At the HISS level, orthorhombic TaZr2Ge6 (No. 21) shows a calculated Eg of 0.00 eV.
According to BEEF-vdW, Sc4InBiN2 (P-6m2) has a calculated Eg of 0.00 eV.
According to HSE06, rhombohedral AlGa4As4Sb (11-20) (No. 160) (8.1 Å thick film) has a calculated Eg of 1.52 eV.
According to HSE12, hexagonal BiTi4N2S (No. 187) has a calculated Eg of 0.00 eV.
At the HSEsol level, the (110) surface of Mn2Fe3Pd3Ni2 (P4mm) (5.7 Å film) (remark: not the ground state) shows a calculated Eg of 0.00 eV.
According to HSE06, hexagonal Ag3Pt2Sc3 (10-10) (No. 189) (18.8 Å thick film) has a calculated Eg of 0.00 eV.
At the r²SCAN level, a free-standing 2D crystal of monoclinic Ta7Se12 (No. 12) (1 monolayer) shows a calculated Eg of 0.00 eV.
According to HSE06, monoclinic lutetium digermanate (110) (No. 12) (5.4 Å thick film) has a calculated Eg of 5.00 eV.
According to HSE06, the (010) surface of Pb5S3Te2 (R-3m) (4.3 Å film) has a calculated Eg of 1.93 eV.
At the HSE06 level, tetragonal Cr2MoNbC2 (No. 99) shows a calculated Eg of 0.00 eV.
At the HSE12s level, the (001) surface of CsTlF2 (C2/m) (10.8 Å film) shows a calculated Eg of 4.58 eV.
At the PBEsol level, a (111)-oriented film of ZrRb2Br6 (thickness ≈ 12 Å, indices referred to the ordered cell, K substituted for the outermost Rb) shows a calculated Eg of 2.75 eV.
According to PBEsol, rhombohedral silver aluminum diselenide (10-10) (No. 166) (5.4 Å thick film) has a calculated Eg of 0.00 eV. In the lab, bulk AgAlSe2 (I-42d) shows a band gap of 2.7 eV (powder, diffuse reflectance).
At the HSE06 level, tetragonal AlAu4Y5 (110) (No. 123) (5.0 Å thick film) shows a calculated Eg of 0.00 eV.
At the HSE06 level, tetragonal VAuAg2S4 (No. 121) (remark: doubtful) shows a calculated Eg of 0.38 eV.
At the r²SCAN level, orthorhombic CaSrCl4 (No. 65) shows a calculated Eg of 5.98 eV.
According to GW (G0W0@r2SCAN), a free-standing 2D crystal of rhombohedral bismuth(III) telluride (No. 160) (1 monolayer) has a calculated Eg of 1.53 eV. Measurements on Bi2Te3 (rhombohedral tetradymite, R-3m) find a band gap of 0.14 eV (film, 10 layers, 300 K, ARPES).
At the r²SCAN level, monoclinic LuLaSr2F10 (No. 5) shows a calculated Eg of 7.27 eV.
According to HSE06, a (101) film of Zr2TiZn3 (about 12 Å thick ({310} on the underlying cubic axes)) has a calculated Eg of 0.00 eV.
At the HSE12s level, orthorhombic Sn2AgAu3 (010) (No. 63) (7.6 Å thick film) shows a calculated Eg of 0.00 eV.
At the HISS level, the (100) surface of TiMo (Pmmn) (4.4 Å film) shows a calculated Eg of 0.00 eV.
At the HSE06 level, the (010) surface of Y2PdCuAl4 (Amm2) (4.2 Å film) shows a calculated Eg of 0.00 eV.
At the HSE06 level, triclinic CdLiCsO2 (010) (No. 2) (22.5 Å thick film) shows a calculated Eg of 2.64 eV.
At the PBEsol level, orthorhombic Al2InSc2N5 (No. 44) shows a calculated Eg of 1.34 eV.
At the HSE06 level, a free-standing 2D crystal of monoclinic SnGeS2Se2 (No. 11) (4-layer) shows a calculated Eg of 1.10 eV.
According to r2SCAN-L, Ge2Si7C3 (Cm) has a calculated Eg of 0.00 eV.
According to HSE06, the (010) surface of Ba6PtAs2 (C2/m) (4.6 Å film) has a calculated Eg of 0.22 eV.
At the HSE06 level, rhombohedral BiInTe2 (11-20) (No. 160) (8.8 Å thick film) shows a calculated Eg of 1.21 eV.
According to HSE06, monoclinic SnMg3STeSe2 (No. 8) has a calculated Eg of 0.99 eV.
At the r²SCAN level, tetragonal Zn5ScMg4 (110) (No. 123) (4.6 Å thick film) shows a calculated Eg of 0.00 eV.
At the HISS level, rhombohedral BiLi2RbCl6 (No. 148) shows a calculated Eg of 5.16 eV.
According to HSE06, HfTi2GeO8 (Immm) has a calculated Eg of 3.52 eV.